MgCd2ZnTeS3 (#8) / HSE06 hybrid DFT / volume 25.6 Å³/atom
La3InGe (#69) / r2SCAN meta-GGA / volume 30.0 Å³/atom
LaYInGa (#216) / GGA-PBEsol / volume 25.7 Å³/atom
LiAlP2S6 (C2/c) / r²SCAN+D3(BJ) / volume 20.1 Å³/atom
Rb2PuO2Br4 (#12) / GGA-PBEsol / volume 30.4 Å³/atom
Al3SbAs2 (#44) / PET-OMAD-S (machine-learned potential) / volume 24.8 Å³/atom
TiCoPtAl (#119) / HISS / volume 13.4 Å³/atom
SrCaMgP2 (Cmc21) / HSE06 hybrid DFT / volume 24.9 Å³/atom
Bi4SiGeO10 (#8) / GGA-PBEsol / volume 14.1 Å³/atom
TmPd2Sn (Fm-3m) / OFR2 / volume 18.6 Å³/atom; vs lab value: volume 19.14 Å³/atom (diffraction)
Pd5CuGa6 (#65) / r²SCAN+D3(BJ) / volume 14.1 Å³/atom
In2AsSb (#26) / r2SCAN meta-GGA / volume 31.8 Å³/atom
Ru2Ni3Al2Si3 (#38) / HSE06 hybrid DFT / volume 11.7 Å³/atom
CsSnFBr2 (#11) / GGA-PBEsol / volume 30.3 Å³/atom
Ta2CrMo2Fe (C2/m) / GGA-PBEsol / volume 14.9 Å³/atom
TaRh3 (#194) / r2SCAN meta-GGA / volume 14.4 Å³/atom; vs lab value: TaRh3 (Pm-3m): volume 14.38 Å³/atom (diffraction)
Cu3Au-type TaIr3 / TM / volume 14.7 Å³/atom; vs lab value: volume 14.67 Å³/atom (diffraction)
SrMg2AsP (#65) / MACE-MPA-0 (machine-learned potential) / volume 24.0 Å³/atom
BaAu2Ga2 (I4/mmm) / GGA-PBEsol / volume 22.4 Å³/atom
SnWS3Se (#12) / BEEF-vdW / volume 24.5 Å³/atom
CaSnSe2 (#123) / B3PW91 / volume 27.0 Å³/atom
ZrSc3Ir6In4 (#6) / MACE-MPA-0 (machine-learned potential) / volume 18.8 Å³/atom
TaNb3Sn8 (#89) / PET-OMat-S (machine-learned potential) / volume 22.9 Å³/atom
Ag2CdGeSTe3 (#40) / r2SCAN meta-GGA / volume 29.8 Å³/atom
Si4C (#141) / Tersoff (force field) (remark: doubtful: it relaxed to a cell whose proportions differ from the given one's by over 8%) / volume 15.3 Å³/atom
strontium hydride iodide (#129) / HSE06+D3 / volume 26.9 Å³/atom; vs lab value: volume 26.91 Å³/atom (diffraction)
Nb2V2CN3 (P3m1) / SevenNet-l3i5 (machine-learned potential) / volume 10.1 Å³/atom
YFe4Ge2 (#136) / PET-OMat-S (machine-learned potential) / volume 13.8 Å³/atom
CsLu2Br7 (#65) / PET-OMat-S (machine-learned potential) / volume 35.4 Å³/atom
BeGeP2 (#43) / GGA-PBEsol / volume 17.3 Å³/atom
AgSn (#194) / r2SCAN meta-GGA / volume 23.2 Å³/atom
LaIr4Ge6 (#121) / r²SCAN+SOC / volume 18.2 Å³/atom